Within HSE06, corrected for spin-orbit coupling, dipotassium tungstate (K2WO4) (space group No. 12) is found to have a calculated VBM–CBM gap of 6.14 eV.

Within PBE+D3, tungsten tetraboride (WB4) (space group No. 194) is found to have a volume per atom of 8.1 Å³ per atom.

Within r2SCAN, Li2ZnGe (space group No. 216) is found to have a calculated VBM–CBM gap of 0.30 eV.

gold monoiodide (AuI) (space group No. 138) was studied in revPBE (remark: it relaxed far from the starting structure), where its a-axis lattice constant equals 5.615 Å and its c lattice constant equals 16.131 Å. In the lab, AuI (P42/ncm) shows a = 4.35, c = 13.73 Å (tetragonal, powder).

erbium(III) chloride (ErCl3) (space group No. 12) was studied in rVV10, where its ΔE_f equals -2.48 eV atom⁻¹. Measurements on it find a formation enthalpy of -959.5 kJ/mol.

monoclinic cupric fluoride (space group No. 14) was studied in r2SCAN0, where its Cu spin moment equals 0.85 μ_B. Measurements on CuF2 (P21/c) find an ordered moment of 0.75 μB (for Cu, at 1.9 K, by neutron diffraction, on a powder).

Within HSEsol, beta-germanium monotelluride is found to have a volume per atom of 25.6 Å³ per atom. When it is measured, the volume is 27.27 Å³/atom (diffraction).

δ-cesium lead triiodide (space group No. 62) was studied in RPBE, where its ΔE_f equals -1.06 eV atom⁻¹. When it is measured, the formation enthalpy is -538.9 kJ/mol (solution calorimetry in DMSO).